## hexagonal As2Fe3Nb3Si (P-62m, No. 189)
the learned potential PET-OMATPES, at its own relaxed structure and not DFT's results
volume V after geometry optimisation with a machine-learned force field: 14.27 Å³/atom
formation energy ΔE_f with structures relaxed and evaluated by a machine-learned interatomic potential: -0.411 eV atom⁻¹
ML-potential decomposition energy (negative if stable, all structures relaxed with the same potential): 99 meV atom⁻¹

## rock-salt neodymium monotelluride
PBE results
formation enthalpy: -1.4 eV atom⁻¹
experimental value: formation enthalpy = -72 kcal/mol (298 K)

## cubic K2O6TaW (Fm-3m, No. 225)
PBE results
formation enthalpy: -2.4 eV atom⁻¹

## monoclinic CCl2N2S2 (P2/c, No. 13)
r²SCAN+D4 results
volume per atom: 19 Å³/atom

## cubic Cs2F6PbSn (Fm-3m, No. 225)
r2SCAN results
net magnetic moment μ: 0.0 μB per atom

## rhombohedral Cl6MoTl (R3, No. 146)
HSE06 results
E_g (HSE06): 2.02 eV

## rhombohedral F12NiV2 (R-3, No. 148)
r²SCAN+U results
volumetric mass density: 3.44 g cm⁻³

## trigonal Mg3Sc2Zn7 (P-3m1, No. 164)
r2SCAN results
formation enthalpy: -0.3 eV atom⁻¹

## tetragonal AsVZr (I4/mmm, No. 139)
r2SCAN results
K_0: 164 GPa

## rhombohedral N2NaTa (R-3m, No. 166)
r²SCANh results
calculated lowest direct bandgap: 2.85 eV
volumetric mass density: 8.14 g cm⁻³
decomposition energy (negative if stable): -168 meV atom⁻¹

## triclinic BaGa2Se6Sn (P1, No. 1)
r²SCAN+rVV10 results
volume per atom: 28 Å³/atom

## MgZn3Se4 (I-42m)
r2SCAN results
net magnetic moment μ: 0.0 μB per atom

## tetragonal BiPt2SbY2 (P-4m2, No. 115)
PBE results
formation enthalpy: -1.1 eV atom⁻¹

## AgV3S6 (P-1)
r2SCAN results
formation enthalpy: -0.9 eV atom⁻¹

## rhombohedral Sb (R-3m)
r²SCAN+rVV10 results
net magnetic moment μ: 0.0 μB per atom

## monoclinic AgF6K2Rh (Cc, No. 9)
PBEsol results
volume per atom: 16 Å³/atom

## CePtGe (I41md)
r2SCAN results
volume per atom: 22 Å³/atom

## TlSbAs2O6 (P-3m1)
r²SCAN+rVV10 results
volumetric mass density: 5.05 g cm⁻³
decomposition energy (negative if stable): 89 meV atom⁻¹
crystal binding energy relative to isolated atoms: 4.11 eV atom⁻¹

## triclinic Eu2NO3P (P-1, No. 2)
r²SCAN+rVV10 results
formation enthalpy: -2.6 eV atom⁻¹

## Li2FeF4 (P41)
r²SCAN+U results
volume per atom: 11 Å³/atom

## PdPtBr4 (P-1)
HSE06+D3 results
calculated band gap E_g: 1.4 eV

## monoclinic BrCuSe2 (P21/c, No. 14)
HSEsol results
calculated lowest direct bandgap: 2.02 eV
volumetric mass density: 4.95 g cm⁻³
decomposition energy (negative if stable): -17 meV atom⁻¹

## CaNiGe (P213)
r2SCAN results
calculated band gap E_g: 0.0 eV

## CsCl-type MgPd
r2SCAN results
net magnetic moment μ: 0.0 μB per atom

## orthorhombic C4Cl3N3O2 (Pmm2, No. 25)
r²SCAN+D4 results
calculated band gap E_g: 6.3 eV

## KFeP (P4/nmm)
r2SCAN results
min(E_non-FM) − E_FM: -241 meV per magnetic atom

## cubic Laves phase Ni2Sc
the RPA on formation and cohesion (on PBEsol's orbitals) results
energy of formation from the elements within the RPA: -0.49 eV atom⁻¹
experimental value: formation enthalpy = -129 kJ/mol (powder, direct synthesis calorimetry)

## tetragonal CuKMoS4 (I-4, No. 82), element: K
PET-MAD, harmonic (on a structure that the potential relaxed and DFT didn't) results
minimum optical mode frequency at Γ from a machine-learning force field (MLFF, imaginary modes negative): 7 cm^-1
highest zone-centre mode wavenumber from an ML force field neglecting LO/TO splitting: 460 cm^-1
lowest vibrational wavenumber among modes that double the unit cell (machine-learned force field, negative when imaginary): -9 cm^-1
highest phonon frequency from a machine-learned interatomic potential: 476 cm^-1

## thallium indium sulfide-III
r²SCANh results
calculated band gap E_g: 1.1 eV
experimental value: TlInS2 (C2/c): band gap = 2.2 eV (indirect)

## tetragonal Ag5CdMg4 (P4/mmm, No. 123)
r2SCAN results
formation enthalpy: -0.2 eV atom⁻¹

## Re2Co3Si (P63/mmc)
r2SCAN results
net magnetic moment μ: 0.0 μB per atom

## tetragonal CoO6OsSb (P42nm, No. 102)
r2SCAN results
formation enthalpy: -1.3 eV atom⁻¹